Computed values

HZO (HfZrO4) (#7), (010) surface, 15.1 Å thin film
functional: HSE06@PBE
calculated smallest direct gap: 5.344 eV

MoGe2 (Pnma), (010) surface, 3.5 Å film
functional: DFT (r2SCAN)
remark: doubtful: the gap is so narrow that the bands may be crossed or inverted
calculated smallest direct gap: 0.102 eV

orthorhombic thallous iodide
functional: HSE06@PBE
calculated smallest direct gap: 2.527 eV
lab value: band gap 2.8 eV

InN (F-43m), (110) surface, 10.6 Å film
functional: hybrid DFT (HSE06)
calculated smallest direct gap: 1.088 eV
lab value: bulk InN (zincblende, F-43m): band gap 0.61 eV (direct)

O4 Si1 Sn1(010) surface (#65), 9.7 Å thin film
functional: HSE06@PBE
calculated smallest direct gap: 3.133 eV

InGaNAs, (11-20) film, about 7 Å thick (on the ordered crystal's own axes)
functional: HSEsol
calculated smallest direct gap: 0.589 eV

indium(III) antimonide (InSb), (110)-cut slab, thickness of about 12 Å, with substitution of the outermost Sb by P
functional: DFT (r2SCAN)
calculated smallest direct gap: 0.479 eV

Al2 As5 B1 In2(010) surface (#8), 7.9 Å thin film
functional: DFT (LDA)
calculated smallest direct gap: 0.878 eV

lithium hafnate (Li2HfO3) (#15), (010) surface, 8.9 Å thin film
functional: DFT (PBE)
calculated smallest direct gap: 3.309 eV

Bi1 Sb1 Te3 (#160), 2D form, number of layers: 2
functional: r²SCAN+rVV10
calculated smallest direct gap: 0.614 eV

Pb1 Se2 Sn1(100) surface (#129), 6.5 Å thin film
functional: hybrid DFT (HSE06)
calculated smallest direct gap: 1.385 eV

Y2HfGeO7 (Cm), (010) surface, 13.9 Å film
functional: HSE06@PBE
calculated smallest direct gap: 5.375 eV

6H-cadmium(II) iodide (#164), 2D form, number of layers: 2
functional: DFT (PBE)
calculated smallest direct gap: 2.510 eV
lab value: CdI2 (P63mc): smallest direct gap 3.8 eV (at an unstated temperature, by optical reflectivity, on a single crystal)

TlSe-type thallium indium ditelluride(101) surface (#140), 10.7 Å thin film
functional: PW91
calculated smallest direct gap: 0.893 eV

InSc2BN4 (Cm), (010) surface, 6.9 Å film
functional: DFT (PBEsol)
remark: doubtful: the cells may differ in a second way, such as a distortion that only some of them made, so their differences needn't come from the stated change
calculated smallest direct gap: 1.640 eV

GaAlN2 (Cm), (010) surface, 7.9 Å film
functional: HSE06@PBE
calculated smallest direct gap: 3.325 eV